Computed values

zinc-blende gallium(III) antimonide / PBEsol / theoretical Vickers hardness (H$_{v}$, empirical model) 4.584 GPa / polycrystalline P-wave velocity 4.046 km/s / transverse acoustic velocity v$_{T}$ in polycrystalline form 2.336 km/s / Debye temperature from elastic wave velocities 252.6 K [observed: microindentation hardness = 469 kgf/mm², longitudinal speed of sound = 4.26 km/s (298 K), transverse speed of sound = 2.52 km/s, Debye temperature = 266 K]
diamond-cubic germanium (Fd$\bar{3}$m) / PBEsol / theoretical Vickers hardness (H$_{v}$, empirical model) 7.183 GPa / polycrystalline P-wave velocity 4.973 km/s / transverse acoustic velocity v$_{T}$ in polycrystalline form 3.000 km/s / Debye temperature from elastic wave velocities 348.2 K [observed: Knoop hardness = 7.65 GPa, longitudinal speed of sound = 5400 m/s, or 5.4 km/s (low frequency), transverse speed of sound = 3.1 km/s (293 K), Debye temperature = 375 K (0 K, from elastic constants)]
zinc-blende gallium(III) phosphide (F$\bar{4}$3m) / GFN1-xTB (tight binding) / theoretical Vickers hardness (H$_{v}$, empirical model) 5.958 GPa / polycrystalline P-wave velocity 5.717 km/s / transverse acoustic velocity v$_{T}$ in polycrystalline form 3.261 km/s / Debye temperature from elastic wave velocities 382.0 K [observed: Knoop hardness = 9.5 GPa, longitudinal speed of sound = 6.32 km/s (298 K), transverse speed of sound = 3.75 km/s, Debye temperature = 450 K (zincblende)]